Calculated properties

When a two-dimensional (2D) nanosheet of Pb$_2$SSe (biaxial strain ε$_∥$ = +1%) is calculated with HSE06, the theoretical smallest direct gap is 1.878 eV.

We ran HSE06@PBE on SnSiS2F2 (Pmn21) and found that its theoretical smallest direct gap is 2.552 eV.

Measurements on Li2ZnSnS4 (Pc) find a band gap of 2.87 eV (powder, diffuse reflectance). When the lithium zinc tin sulfide Li$_2$ZnSnS$_4$ (I-4, No. 82) is calculated with HSE06@PBE, the theoretical smallest direct gap is 3.154 eV.

We ran HSE06@PBE on the sodium tantalum niobium oxide Na$_3$TaNb$_2$O$_9$ (P-3m1, No. 164) (+3% biaxial strain parallel to (0001), zero out-of-plane strain) and found that its theoretical smallest direct gap is 3.660 eV.

We ran r2SCAN+rVV10 on realgar (AsS) (P2$_1$/c, No. 14) and found that its theoretical smallest direct gap is 1.989 eV.

When Sc4InN5 (I4/mmm) (+3% uniaxial strain along [110]) is calculated with PBEsol (remark: doubtful: the gap is so narrow that the bands may be crossed or inverted), the theoretical smallest direct gap is 0.098 eV.

We ran PBE0@PBE on the calcium tungsten oxide Ca$_3$WO$_6$ (R-3, No. 148) (under 8 GPa) and found that its theoretical smallest direct gap is 6.045 eV.

We ran PBE on the potassium niobium oxide KNbO$_3$ (P4mm, No. 99) and found that its theoretical smallest direct gap is 2.387 eV.

We ran PBEsol on ZrSiO$_4$ (I-4m2, No. 119) and found that its theoretical smallest direct gap is 3.436 eV.

When MgSiO3 (enstatite, Pbca) is measured, the band gap is 8.8 eV (300 K, normal-incidence specular reflectance). When high-pressure clinoenstatite (MgSiO$_3$) is calculated with LAK, the theoretical smallest direct gap is 5.804 eV.

We ran HSE03 on Sc2MgCdIn2O8 (Pm) and found that its theoretical smallest direct gap is 3.015 eV.

Measurements on unstrained InP (F-43m) find a band gap of 1.35 eV (300 K). When zinc blende InP ((001) plane strained biaxially by +1%) is calculated with PBEsol+SOC, the theoretical smallest direct gap is 0.222 eV.

When SnSSe (P6$_3$mc, No. 186) ((0001) plane strained biaxially by -1.5%) is calculated with PBE+D3(BJ), the theoretical smallest direct gap is 0.901 eV.

When NaLiAsPN4 (I-4) (+1.5% uniaxial strain along [001], other dimensions held) is calculated with HSE06@PBE, the theoretical smallest direct gap is 5.894 eV.

When Ge$_2$As$_2$Te$_5$ (P-3m1, No. 164) is calculated with HSE06@PBE, the theoretical smallest direct gap is 0.621 eV.

We ran AM05 on KLaC2O6 (Cm) (-1.5% biaxial strain in the (001) plane) and found that its theoretical smallest direct gap is 4.118 eV.